Calculated properties

Formula; Space group; experiment; Functional; Remark; Result
4H-aluminium nitride; #186; AlN (F-43m): highest zone-centre phonon = 646 cm⁻¹ (film, infrared spectroscopic ellipsometry); HSE06; -; "highest vibration at Γ, without the longitudinal shift, in HSE06 859 cm⁻¹; scattering efficiency of the strongest Raman line above 50 cm⁻¹ in HSE06 25.4 10⁻⁹ per cm and steradian; scattering efficiency of all the Raman lines above 50 cm⁻¹, longitudinal ones aside, in HSE06 84.3 10⁻⁹ per cm and steradian; share of the strongest Raman line in the spectrum's area, in HSE06 30 %; frequency of the strongest Raman line in HSE06 662 cm⁻¹"
orthorhombic carbon diselenide (CSe2); #64; -; HSE06+D3; -; "highest vibration at Γ, without the longitudinal shift, in HSE06 1325 cm⁻¹; share of the strongest infrared line in the strength of all, in HSE06 72 %; strength of the strongest infrared line in HSE06 1144 km/mol per formula unit; strength per volume of all the infrared lines in HSE06 19.17 km/mol per Å³; frequency of the strongest infrared line in HSE06 1283 cm⁻¹"
Sc6TeO12; R-3; -; HSE06; -; "highest vibration at Γ, without the longitudinal shift, in HSE06 775 cm⁻¹; strength of the strongest infrared line in HSE06 3365 km/mol per formula unit; strength per volume of all the infrared lines in HSE06 87.81 km/mol per Å³; share of the strongest infrared line in the strength of all, in HSE06 18 %"
hexagonal potassium hydride (KH); #194; -; HSE06; -; "highest vibration at Γ, without the longitudinal shift, in HSE06 824 cm⁻¹; strength of the strongest infrared line in HSE06 1849 km/mol per formula unit; strength per volume of all the infrared lines in HSE06 62.15 km/mol per Å³; share of the strongest infrared line in the strength of all, in HSE06 66 %; frequency of the strongest infrared line in HSE06 457 cm⁻¹"
orthorhombic CsPrZnSeS2; #63; -; HSE06; -; "highest vibration at Γ, without the longitudinal shift, in HSE06 301 cm⁻¹; strength of the strongest infrared line in HSE06 538 km/mol per formula unit; strength per volume of all the infrared lines in HSE06 8.73 km/mol per Å³; share of the strongest infrared line in the strength of all, in HSE06 33 %; frequency of the strongest infrared line in HSE06 184 cm⁻¹"
tetragonal Mg3NiO4; #139; -; HSE06; -; "highest vibration at Γ, without the longitudinal shift, in HSE06 542 cm⁻¹; strength of the strongest infrared line in HSE06 3121 km/mol per formula unit; strength per volume of all the infrared lines in HSE06 63.96 km/mol per Å³; share of the strongest infrared line in the strength of all, in HSE06 66 %; frequency of the strongest infrared line in HSE06 400 cm⁻¹"
orthorhombic SrCaMn2Bi2H2; #51; -; HSE06; -; "highest vibration at Γ, without the longitudinal shift, in HSE06 894 cm⁻¹; strength of the strongest infrared line in HSE06 6300 km/mol per formula unit; strength per volume of all the infrared lines in HSE06 73.87 km/mol per Å³; share of the strongest infrared line in the strength of all, in HSE06 48 %; frequency of the strongest infrared line in HSE06 773 cm⁻¹"
stannite Ag2ZnSiSe4; -; -; HSE06; -; "highest vibration at Γ, without the longitudinal shift, in HSE06 421 cm⁻¹; strength of the strongest infrared line in HSE06 738 km/mol per formula unit; strength per volume of all the infrared lines in HSE06 8.21 km/mol per Å³; share of the strongest infrared line in the strength of all, in HSE06 46 %; frequency of the strongest infrared line in HSE06 389 cm⁻¹"
orthorhombic ZnIn2SnN4; #31; -; HSE06; -; highest vibration at Γ, without the longitudinal shift, in HSE06 655 cm⁻¹
NaGeN; R3m; -; HSE06+D3; -; "highest vibration at Γ, without the longitudinal shift, in HSE06 610 cm⁻¹; share of the strongest infrared line in the strength of all, in HSE06 80 %; strength of the strongest infrared line in HSE06 1616 km/mol per formula unit; strength per volume of all the infrared lines in HSE06 49.75 km/mol per Å³; frequency of the strongest infrared line in HSE06 498 cm⁻¹"
BaSrMg2Zn2P4; P21/m; -; HSE06; -; "highest vibration at Γ, without the longitudinal shift, in HSE06 383 cm⁻¹; strength of the strongest infrared line in HSE06 883 km/mol per formula unit; strength per volume of all the infrared lines in HSE06 23.87 km/mol per Å³; share of the strongest infrared line in the strength of all, in HSE06 17 %"
MnO; I-4m2; MnO (antiferromagnetic, rhombohedrally distorted rocksalt, Fm-3m): highest zone-centre phonon = 292 cm⁻¹ (single crystal, 5 K, far-infrared reflectivity); HSE06; -; "highest vibration at Γ, without the longitudinal shift, in HSE06 389 cm⁻¹; strength of the strongest infrared line in HSE06 726 km/mol per formula unit; strength per volume of all the infrared lines in HSE06 38.88 km/mol per Å³; share of the strongest infrared line in the strength of all, in HSE06 71 %; frequency of the strongest infrared line in HSE06 389 cm⁻¹"
rhombohedral BiSiTe3; #148; -; HSE06+D3; -; "highest vibration at Γ, without the longitudinal shift, in HSE06 518 cm⁻¹; share of the strongest infrared line in the strength of all, in HSE06 43 %; strength of the strongest infrared line in HSE06 622 km/mol per formula unit; strength per volume of all the infrared lines in HSE06 9.41 km/mol per Å³"
tetragonal CuCd2InS4; #82; -; HSE06; -; "highest vibration at Γ, without the longitudinal shift, in HSE06 322 cm⁻¹; strength of the strongest infrared line in HSE06 1027 km/mol per formula unit; strength per volume of all the infrared lines in HSE06 11.15 km/mol per Å³; share of the strongest infrared line in the strength of all, in HSE06 49 %; frequency of the strongest infrared line in HSE06 230 cm⁻¹"
cubic ruthenium monocarbide (RuC); #216; -; HSE06; -; "highest vibration at Γ, without the longitudinal shift, in HSE06 577 cm⁻¹; scattering efficiency of the strongest Raman line above 50 cm⁻¹ in HSE06 1090.4 10⁻⁹ per cm and steradian; scattering efficiency of all the Raman lines above 50 cm⁻¹, longitudinal ones aside, in HSE06 1090.4 10⁻⁹ per cm and steradian; share of the strongest Raman line in the spectrum's area, in HSE06 100 %; frequency of the strongest Raman line in HSE06 577 cm⁻¹"
trigonal Bi4SiTe7; #164; -; HSE06+D3; -; "highest vibration at Γ, without the longitudinal shift, in HSE06 241 cm⁻¹; share of the strongest infrared line in the strength of all, in HSE06 58 %; strength of the strongest infrared line in HSE06 8803 km/mol per formula unit; strength per volume of all the infrared lines in HSE06 41.56 km/mol per Å³; frequency of the strongest infrared line in HSE06 48 cm⁻¹"
GeOF2; P3121; -; HSE06+D3; relaxed again to an a axis 6% shorter than its try's; "highest vibration at Γ, without the longitudinal shift, in HSE06 1041 cm⁻¹; share of the strongest infrared line in the strength of all, in HSE06 41 %; strength of the strongest infrared line in HSE06 527 km/mol per formula unit; strength per volume of all the infrared lines in HSE06 22.70 km/mol per Å³; frequency of the strongest infrared line in HSE06 946 cm⁻¹"
wurtzite beryllium telluride; -; BeTe (F-43m): highest zone-centre phonon = 461 cm⁻¹ (film, Raman scattering); HSE06; -; "highest vibration at Γ, without the longitudinal shift, in HSE06 512 cm⁻¹; scattering efficiency of the strongest Raman line above 50 cm⁻¹ in HSE06 245.4 10⁻⁹ per cm and steradian; scattering efficiency of all the Raman lines above 50 cm⁻¹, longitudinal ones aside, in HSE06 641.3 10⁻⁹ per cm and steradian; share of the strongest Raman line in the spectrum's area, in HSE06 38 %"
tetragonal K5Ni2O4F; #130; -; HSE06; -; "highest vibration at Γ, without the longitudinal shift, in HSE06 898 cm⁻¹; scattering efficiency of the strongest Raman line above 50 cm⁻¹ in HSE06 56.6 10⁻⁹ per cm and steradian; scattering efficiency of all the Raman lines above 50 cm⁻¹, longitudinal ones aside, in HSE06 213.2 10⁻⁹ per cm and steradian; share of the strongest Raman line in the spectrum's area, in HSE06 27 %; frequency of the strongest Raman line in HSE06 745 cm⁻¹"
tetragonal magnesium manganese(III) oxide (MgMn2O4); #141; -; HSE06; -; "highest vibration at Γ, without the longitudinal shift, in HSE06 692 cm⁻¹; strength of the strongest infrared line in HSE06 2562 km/mol per formula unit; strength per volume of all the infrared lines in HSE06 64.08 km/mol per Å³; share of the strongest infrared line in the strength of all, in HSE06 53 %; frequency of the strongest infrared line in HSE06 497 cm⁻¹"
orthorhombic NaCoPtO4; #59; -; HSE06; -; "highest vibration at Γ, without the longitudinal shift, in HSE06 669 cm⁻¹; strength of the strongest infrared line in HSE06 842 km/mol per formula unit; strength per volume of all the infrared lines in HSE06 39.29 km/mol per Å³; share of the strongest infrared line in the strength of all, in HSE06 26 %; frequency of the strongest infrared line in HSE06 612 cm⁻¹"
orthorhombic barium dioxide (BaO2); #58; BaO2 (I4/mmm): highest zone-centre phonon = 843 cm⁻¹ (powder, Raman); HSE06; -; highest vibration at Γ, without the longitudinal shift, in HSE06 963 cm⁻¹
tetragonal CuMg3O4; #139; -; HSE06; -; "highest vibration at Γ, without the longitudinal shift, in HSE06 543 cm⁻¹; strength of the strongest infrared line in HSE06 2062 km/mol per formula unit; strength per volume of all the infrared lines in HSE06 65.70 km/mol per Å³; share of the strongest infrared line in the strength of all, in HSE06 42 %; frequency of the strongest infrared line in HSE06 421 cm⁻¹"
SrGa2H6; Pa-3; -; HSE06; -; highest vibration at Γ, without the longitudinal shift, in HSE06 1757 cm⁻¹